Mn2U (Cmcm) | GGA-PBEsol | volume: 14 Å³/atom [measured: Mn2U (Fd-3m): volume 15.31 Å³/atom (diffraction)]
Y2Li2SiS6 (Cc) | r²SCAN | volume: 22 Å³/atom
1T-niobium diselenide, -1.2% uniaxial strain along [11-20] | GFN1-xTB (tight binding) | volume: 17 Å³/atom [measured: unstrained NbSe2 (P-6m2): volume 21.56 Å³/atom (diffraction)]
Hf2RuGe (P21/m) | GGA-PBEsol | volume: 18 Å³/atom
Nb3Cr (C2/m) | HSE | volume: 16 Å³/atom
Pd3Pt2Ni3 (R3m) | PET-OMat-S (machine-learned potential) | volume: 14 Å³/atom
calcium orthostannate (Ca2SnO4) (Pbam) | r²SCAN | volume: 13 Å³/atom [measured: volume 13.02 Å³/atom (diffraction)]
Ti2Pd2GaSb (Ama2), at 2.5 GPa | GGA-PBEsol | volume: 18 Å³/atom
Ga5In3Se5S3 (P3m1), +1.5% biaxial strain in the (0001) plane | rev-vdW-DF2 | volume: 26 Å³/atom
Y2Ge2Te7 (C2/m) | PET-OMAD-S (machine-learned potential) | volume: 34 Å³/atom
bcc iron, +1% biaxial strain in the (110) plane | MACE-MPA-0 (machine-learned potential) | volume: 12 Å³/atom [measured: unstrained Fe (Im-3m): volume 11.78 Å³/atom (diffraction)]
Lu6O6SeS2 (P-31m) | r²SCAN | volume: 16 Å³/atom
MnSiN2 (P63/mmc) | GGA-PBEsol (remark: not the ground state) | volume: 10 Å³/atom [measured: MnSiN2 (Pna21): volume 10.89 Å³/atom (diffraction)]
InNbCl5 (Imma) | PET-MAD-S 1.6 (machine-learned potential) | volume: 33 Å³/atom
In2GeS (Pmm2) | PET-OMat-S (machine-learned potential) | volume: 29 Å³/atom
NaHCl2 (Pnnm) | vdW-DF-cx | volume: 21 Å³/atom
hexachlorobenzene (C6Cl6) | r2SCAN+D3(BJ) | volume: 19 Å³/atom
Sr2OTe (P4/nmm) | GGA-PBEsol | volume: 26 Å³/atom
C2H8NO2P (P21/c) | HSE06+D3 | volume: 8 Å³/atom
NbTlBa2O6 (R-3) | LDA | volume: 14 Å³/atom
gamma-bismuth pyrostannate, +1% biaxial strain in the (110) plane | GGA-PBEsol | volume: 14 Å³/atom
C14H20CuF12N2O2 (P2/c), at 1.5 GPa | LDA+U | volume: 8 Å³/atom [measured: C14H20CuF12N2O2 (P2/c) at ambient pressure: volume 10.31 Å³/atom (295 K, diffraction)]
AlB5N6 (P3m1) | PET-OMat-S (machine-learned potential) | volume: 7 Å³/atom
YInGaScN4 (Pm) | r²SCAN | volume: 15 Å³/atom
C10H6Ga2F4N4 (C2/m) | r2SCAN+D3(BJ) | volume: 12 Å³/atom
BiAl2O5 (C2/c) | r²SCAN | volume: 11 Å³/atom
NbPtNi2Al4 (R3m) | r²SCAN | volume: 14 Å³/atom
SbAl4PAs4 (R3m) | r²SCAN | volume: 24 Å³/atom
C9H3Cl2NO2S (C2/c) | rVV10 | volume: 13 Å³/atom [measured: volume 13.11 Å³/atom (120 K, diffraction)]
brownmillerite barium indate | GGA-PBEsol | volume: 17 Å³/atom [measured: volume 16.97 Å³/atom (diffraction)]
Cu4GeSb3 (Pm-3m) | GAM | volume: 20 Å³/atom
MgGa2GeN4 (Amm2) | MACE-MPA-0+D3(BJ) (machine-learned potential) | volume: 12 Å³/atom